## intermetallic NaSrBi (P6̄2m)
HSEsol results
volume per atom: 32.5 A^3/atom

## Tl₃Sb₂Br₉ (P321)
PBE results
formation energy per atom: -0.74 eV atom⁻¹

## intermetallic VCo₂Ga₅ (P4₂/m)
r²SCAN results
volume per atom: 15.1 A^3/atom

## LiC₈I (P3)
r2SCAN+rVV10 results
volume per atom: 13.0 A^3/atom

## MgTe (magnesium telluride) (F4̄3m)
r2SCAN+rVV10 results
volume per atom: 33.4 A^3/atom
lab value: MgTe (P63mc): volume = 32.42 Å³/atom (diffraction)

## Ag₂AcBS₄ (I4̄2m)
DD-RSH-CAM with spin-orbit coupling results
calculated Eg^dir − Eg (DD-RSH-CAM): 0.00 eV

## BaYb₂F₈ (barium ytterbium fluoride) (C2/m)
PBE results
volume per atom: 14.2 A^3/atom

## Ca₄PtO₆ (calcium platinum oxide) (R3̄c)
r2SCAN+rVV10 results
formation energy per atom: -2.64 eV atom⁻¹

## Na₂CrCl₄ (sodium chromium chloride) (P2₁/c)
PBEsol+DMFT at 600 K, paramagnetic results
largest equal-time local moment along one axis in DMFT: 4.01 μ_B
largest persistent on-site moment along one axis in the paramagnetic DMFT solution: 4.0 μ_B
DMFT band gap in the paramagnetic phase: 2.2 eV

## Mn3Ni3SbAs2 (Imm2)
r²SCAN results
density: 7.30 g/cc
E_compound − E_competing phases: 16 meV/atom
cohesive energy per atom: 3.93 eV atom⁻¹
electronic density of states at the Fermi level N(EF): 0.29 per eV per atom

## TaCo₃B₂ (tantalum cobalt boride) (R3̄m)
PBE results
density: 10.77 g/cc
E_compound − E_competing phases: -41 meV/atom
cohesive energy per atom: 6.45 eV atom⁻¹
electronic density of states at the Fermi level N(EF): 0.33 per eV per atom

## Ge5B2O13 (C2)
PBE results
magnetization M: 0.00 μ_B/atom

## Zr₂SiN₃Cl₃ (P31m)
r2SCAN+rVV10 results
formation energy per atom: -1.59 eV atom⁻¹

## RbSiI₃ (R3m)
HSE06 results
calculated band gap Eg: 0.54 eV

## NaBaF₃ (sodium barium fluoride) (Pm3̄m)
PBE results
magnetization M: 0.00 μ_B/atom

## Mg₂PtGe (magnesium platinum germanide) (P6₃/mmc)
r2SCAN+rVV10 results
magnetization M: 0.00 μ_B/atom